NiAg₂In (I4/mmm, #139) by HISS (remark: without LO-TO splitting) → maximum zone-center phonon frequency (no LO-TO splitting) 182 cm^-1
Be₃CdSeTe₃ (R3m, #160) by HSE06 hybrid DFT → computed bandgap 1.73 eV
Fe6SnPb5 (Imm2) by DFT (PBEsol) → cell volume per atom 18.8 Å³/atom
HfV₃S₃Se₅ (P3m1, #156) by r2SCAN+D3(BJ) → D(E) averaged from about 0.4 eV below to about 0.4 eV above E_F 0.494 states/eV per atom, degree of spin polarisation around E_F 80.82 %, maximum local spin moment 1.302 μ_B
Cu₂HgTiSSe₃ (Cm, #8), shear strain of +1.5% between the [001] and [010] directions by r2SCAN meta-GGA → energy relative to the unstrained structure 0.264 meV/atom, τ 0.252 GPa
rutile GeO2 (P42/mnm), +2% biaxial strain in the (110) plane, other dimensions held by DFT-LDA → energy relative to the unstrained structure 14.74 meV/atom, average in-plane stress (tensile positive) 11.93 GPa
LiBa₄CuC₂O₁₀ (I-42m, #121) by DFT (PBEsol) → min. optical phonon freq. at Γ (imag. as negative) 56.83 cm^-1, ε_∞ (isotropic average) 4.042, directionally averaged long-wavelength refractive index 2.010
WO₂ (tungsten dioxide) (Fm-3m, #225), at 15 GPa by mBEEF → cell volume per atom 9.4 Å³/atom; vs lab value: WO2 (P21/c) at ambient pressure: volume = 11.09 Å³/atom (diffraction)